MEAM (force field) run on LiMg (#187), (1,1) superlattice finished: volume per atom = 21.0 Å³/atom
PBE run on PdPtGeSi (#6), (1,1) superlattice finished: D(E) averaged from about 0.4 eV below to about 0.4 eV above EF = 0.271 states/eV per atom
PBE+D3(BJ) run on MoWSSe3 (P3m1), 1 + 1 superlattice finished: density ρ = 7.955 g/cm3, mean NN distance = 2.489 Å, lattice constant a = 3.244 Å, c lattice constant = 12.56 Å, mean bond length at the W site for 6-fold coordination = 2.528 Å, mean bond length at the Mo site for 6-fold coordination = 2.470 Å
HSE03 run on SbNbC2, sheet finished: theoretical lowest direct bandgap = 2.048 eV
PBEsol run on TaCo3 (I4/mmm) finished: D(E) averaged from about 0.4 eV below to about 0.4 eV above EF = 1.163 states/eV per atom, spin polarization ratio near the Fermi energy = -30.72 %, largest atomic spin magnetic moment = 0.877 Bohr magnetons
r2SCAN run on NbS2, sheet, two layers, turned 180°, S over Nb finished: E_vac − EF = 5.47 eV
PBEsol run on MnFeCo2 (#71) finished: D(E) averaged from about 0.4 eV below to about 0.4 eV above EF = 1.112 states/eV per atom, spin polarization ratio near the Fermi energy = -9.55 %, largest atomic spin magnetic moment = 2.659 Bohr magnetons
WC run on HfGe (#194) (remark: doubtful: it includes the strain energy of another functional's geometry) finished: heat of formation = -0.53 eV per atom
PBEsol run on ordered ZnTe0.25Se0.25S0.5 (#6), (2,2) superlattice finished: electron band mass = 0.13 mₑ
PBEsol run on ordered Ta0.5Nb0.5O2F (#47), (3,3) superlattice finished: mean bond length at the Nb site for 6-fold coordination = 1.961 Å
LDA run on ZrNbC2 (#123) finished: volume per atom = 11.5 Å³/atom
HSE06 run on LiScSeS (#187), (3,3) superlattice finished: theoretical band gap = 1.72 eV
WC run on MnNi3Al2Zn2 (#123), (4,4) superlattice finished: magnetic moment = 0.29 μB per atom
MS2 run on Sn2SSe (Pmn21) finished: theoretical band gap = 0.76 eV
r²SCAN+D3(BJ) run on ordered Rb0.5K0.5Cl (#123), (1,1) superlattice finished: theoretical band gap = 5.92 eV
r2SCAN run on silicon(IV) oxide (#227) finished: volume per atom = 16.9 Å³/atom; vs expt.: volume = 15.04 Å³/atom (diffraction)
r²SCAN+rVV10 run on In2SeS, sheet, two layers, turned 180°, Se over In (remark: doubtful) finished: ionization potential = 6.30 eV
PET-OMat-S (machine-learned potential) run on TiVO4 (#113), (2,2) superlattice finished: volume per atom = 10.5 Å³/atom
PBEsol run on NbWRe2P4 (Pmm2), 1 + 1 superlattice finished: density ρ = 11.20 g/cm3, mean NN distance = 2.442 Å, lattice constant a = 3.176 Å, b-axis length = 6.460 Å, c lattice constant = 5.585 Å, mean bond length at the W site for 6-fold coordination = 2.438 Å
SevenNet-0 (machine-learned potential) run on ordered MgS0.5Te0.25Se0.25 (#160), (1,1) superlattice finished: heat of formation = -1.21 eV per atom
LDA run on ZrSnSe2S2 (#156), (2,2) superlattice finished: electron band mass = 0.45 mₑ
HSE06 run on MoTe2, sheet, two layers, parallel, Te over Te finished: E_vac − E_CBM = 3.62 eV
SevenNet-0 (machine-learned potential) run on ordered Sc0.5Ga0.5N (#12) finished: heat of formation = -1.02 eV per atom
PBEsol run on half-Heusler MgCuSb (#216) finished: heat of formation = -0.29 eV per atom